When chalcopyrite AgAlTe2 is calculated with HSE06, the ε∞ is 7.12, the min. optical phonon freq. (Γ point) is 34 1/cm and the highest zone-centre phonon wavenumber with the longitudinal-optical (LO) correction is 334 1/cm.
When ordered MgSn0.5Si0.5As2 in I-4 is calculated with HSE06, the calculated Eg (direct) is 1.84 eV.
We ran Boltzmann equation in r2SCAN+U, with Ti's mass set to 200 on ordered inverse spinel Mn2TiO4 (temperature: 300, mass of: Ti, mass: 200.0) and found that its mean relative phonon linewidth at 300 K (BTE, r2SCAN+U, one element's mass changed) is 2.97 %, its relative coherence contribution to the lattice thermal conductivity at 300 K (BTE, r2SCAN+U, mass of one element modified) is 9.02 %, its ratio of four-phonon to total scattering for heat-transporting modes at T = 300 K in an r2SCAN+U BTE calculation with the mass of one atomic species altered is 7.3 % and its phonon mean free path at 50% cumulative lattice thermal conductivity at 300 K (BTE, r2SCAN+U, one element's mass changed) is 111.5 nm.
We ran r2SCAN+rVV10, harmonic on Er3GaTe2 in Immm and found that its RMS displacement of Te along one axis at 298 K (r2SCAN+rVV10) is 0.0839 angstrom.
When a (11-1)-oriented surface of Y2O2(O2) in C2/m is calculated with r2SCAN+rVV10, the ionization energy is 5.5 eV.
We ran r²SCAN on a (331)-oriented surface of ZnTe in F-43m (remark: may be polar) and found that its surface energy γ is 0.5 J/m². As measured, ZnTe (F-43m) has a surface energy of 0.56 J/m² ((110) face, fracture energy, fracture experiments).
We ran r²SCAN on a (110)-oriented surface of UNi4Pt in F-43m and found that its surface energy γ is 2.2 J/m².
When CaCr2O(PO4)2 in Pnma is calculated with r2SCAN+U, the ΔHf is -2.7 eV atom⁻¹.
We ran a model fitted to full electron-phonon transport (PBEsol, on bands fitted to HSE06's) on Ba2P7Br in P21/m and found that its peak directionally averaged thermoelectric power factor for holes, predicted by a model fit to full matrix elements is 3.9 μW/(cm K²) and its optimized power factor S²σ for electron doping (directional mean, model calibrated on full matrix elements) is 3.2 μW/(cm K²).
We ran r²SCAN on Pt7Cu in Fm-3m and found that its volume per atom is 15 Å³/atom. As measured, Pt7Cu (Fm-3m) has a volume of 14.77 Å³/atom (diffraction).
We ran r²SCAN on RbLiO in Pnma and found that its modulus of elasticity in shear is 13 GPa and its elastic modulus (E) is 35 GPa.
When Ti3Mo13 in Amm2 is calculated with r2SCAN+rVV10, the width of the photon-energy range with indefinite permittivity is 0.00 eV, the CIELAB chroma C*ab is 2, the lightness index L* is 82, the a* value is 1, the b* (yellowness/blueness) is 2 and the minimum ħω_p over polarizations is 5.98 eV.
When Ca3GaSbO7 in I4mm is calculated with HSE06, the net spin moment is 0.0 μB/atom.
We ran r2SCAN+rVV10 on Li2CaSiO4 in I-42m and found that its highest Γ-point phonon frequency without LO–TO splitting is 892 1/cm, its wavenumber of the most intense infrared absorption band is 892 1/cm, its strength of the most intense infrared absorption line normalised to the summed strength of all lines is 31 %, its integrated intensity of the strongest infrared band is 1501 km/mol per formula unit and its volume-normalized sum of all IR mode intensities is 59.42 km/mol per Å³.
We ran r2SCANh on CaGe4O9 in C2 and found that its volume per atom is 12 Å³/atom.
When ordered Mg0.4Cd0.2Zn0.4Se in Imm2 is calculated with a fit to the RPA's screening (on r2SCAN's bands), the range-separation parameter is 1.17 Å⁻¹.